Simulation summary

crystal, space group, system, theory, remark, result, experiment
Mg2Nb2Zr, I4/mmm, -, DFT-PBEsol, -, formation energy from the elements 0.2 eV/atom, -
GaAlP2, I-42d, -1.5% biaxial strain in the (001) plane, DFT-r2SCAN, -, a 5.379 Å; c 11.08 Å; D_calc 3.288 g/cm³; mean NN distance 2.352 Å; distance from aluminum to the closest atom in its first coordination shell 2.352 Å; longest center-to-vertex distance in the Al coordination polyhedron 2.352 Å, -
Al₄SeS₃H₄, No. 1, -, HSE06+D3(BJ), -, formation energy from the elements -0.6 eV/atom, -
Cd₆S₃Se₂Te, No. 157, -, Stillinger-Weber (force field), -, shear modulus (VRH average) 33.02 GPa; Young's modulus (Voigt–Reuss–Hill average) 82.57 GPa; C11 101.0 GPa; C12 34.42 GPa; C13 29.98 GPa; C33 105.4 GPa, -
Cs₂AsF₅, No. 107, -, DFT (LDA), -, lowest ω_opt(Γ) (< 0 if imaginary) 49.72 cm-1; average ε_∞ 2.406; long-wavelength refractive index n_∞ averaged over polarisation directions 1.551; birefringence Δn (n_e − n_o) -0.032, -
ZnHgBeSe₃, No. 44, -, TASK, -, theoretical E_g (direct) 1.869 eV, -
alpha-PbO2-type GeO₂, No. 60, -, DFT-r2SCAN, -, static relative permittivity 13, "GeO2 (P42/mnm): static permittivity = 14.5 (single crystal, in the basal plane, infrared reflectance)"
FeInB₂O₆, No. 148, +1% uniaxial strain along [11-20], DFT-r2SCAN, not the ground state, "maximum local spin moment 4.132 μ_B; E_strain 0.813 meV per atom; uniaxial stress (+ tensile, − compressive) 2.680 GPa", -
TiNa₂Cs₂Te₄, No. 21, -, PET-MAD-S 1.6 (machine-learned potential), -, formation energy from the elements -1.2 eV/atom, -
AlLu₃C₂F₄, No. 8, -, DFT-PBEsol, -, electron effective mass 0.65 m_0, -
Ga2PbBr6, R3, "-4.5% biaxial strain in the (0001) plane, other dimensions held", HSE06+D3, -, lowest ω_opt(Γ) (< 0 if imaginary) 19.48 cm-1, -
In₂AgPSe₂, No. 119, +0.5% biaxial strain in the (001) plane, DFT-PBEsol, -, theoretical E_gap 0.0 eV, -